When CsO₃Te in R3m is calculated with r2SCAN+rVV10, the ΔEf is -1.29 eV per atom. We ran r²SCAN on Co₅GaNb₃ in P6₃/mcm and found that its ΔEf is -0.16 eV per atom. When Ni₂Si₂TiZr in Pmn2₁ is calculated with r²SCAN, the ΔEf is -0.88 eV per atom. When GeH2Br2 in C2/c is calculated with rev-vdW-DF2, the ΔEf is -0.24 eV per atom. We ran r²SCAN on ClNaO₄ in P-43m and found that its ΔEf is -0.59 eV per atom. Experiment gives ClNaO4 (II) a formation enthalpy of -92.18 kcal/mol. We ran PBE on BaMgO₄Si in P6₃ and found that its ΔEf is -2.90 eV per atom. When Al₇Ho₂ in C2/m is calculated with PBE, the ΔEf is -0.35 eV per atom. When Au₂PbS₂ in C2/c is calculated with r2SCAN+rVV10, the ΔEf is -0.29 eV per atom. When AlLiO₂ in Pmmn is calculated with r²SCAN, the ΔEf is -2.94 eV per atom. When AlLiO2 (P41212) is measured, the formation enthalpy is -1188 kJ/mol (298.15 K, isoperibol solution calorimetry). We ran r²SCAN on Au₃P₂Pb₂ in R-3m and found that its ΔEf is -0.04 eV per atom. When F₆K₂Ru in C2/m is calculated with r2SCAN+rVV10, the ΔEf is -2.63 eV per atom. When B₃CSc₂ in Pmm2 is calculated with r2SCAN+rVV10, the ΔEf is -0.83 eV per atom.